DFT (r2SCAN) run on NbV4Fe5 (space group P4/mmm) (remark: doubtful) finished: magnetization M = 0.5 μ_B/atom
hybrid DFT (HSE06) run on NbNi8 (space group I4/mmm) finished: magnetization M = 0.4 μ_B/atom
DFT-PBEsol run on FePdNi2Pt (space group P1) finished: magnetization M = 1.0 μ_B/atom
hybrid DFT (HSE06) run on Mn2ZnGa(110) slab (space group Fm-3m), film thickness 8.3 Å finished: magnetization M = 2.1 μ_B/atom
rVV10 run on Zr3VSe8 (space group R-3m), 2D slab, layer count 2 finished: magnetization M = 0.1 μ_B/atom
hybrid DFT (HSE06) run on SmNi4Sn2 (space group I4/mcm) finished: magnetization M = 0.9 μ_B/atom
HSEsol run on Mn4CuS8(001) slab (space group F-43m), film thickness 9.2 Å (remark: not the ground state) finished: magnetization M = 1.0 μ_B/atom
BEEF-vdW run on Mn4RhCo3(100) slab (space group I4/mmm), film thickness 10.1 Å finished: magnetization M = 2.3 μ_B/atom
hybrid DFT (HSE06) run on EuGa2Al2 (space group I4/mmm) finished: magnetization M = 1.4 μ_B/atom [experiment: saturation moment per atom 1.4 μB (tetragonal ordered BaAl4-type, Al on 4d and Ga on 4e, single crystal, 1.8 K, magnetisation isotherms up to 7 T)]
SOGGA run on MnFe2Co3 (space group Cmmm), (010) surface, 6.0 Å film finished: magnetization M = 2.1 μ_B/atom
rVV10+SOC run on MnGaGe (space group I4/mmm) finished: magnetization M = 0.5 μ_B/atom [experiment: MnGaGe (P4/nmm): saturation moment per atom 0.5533 μB (4.2 K, saturation magnetization)]
HSE03 run on URh2Ge2(100) slab (space group P4/nmm), film thickness 4.1 Å (remark: not the ground state) finished: magnetization M = 0.4 μ_B/atom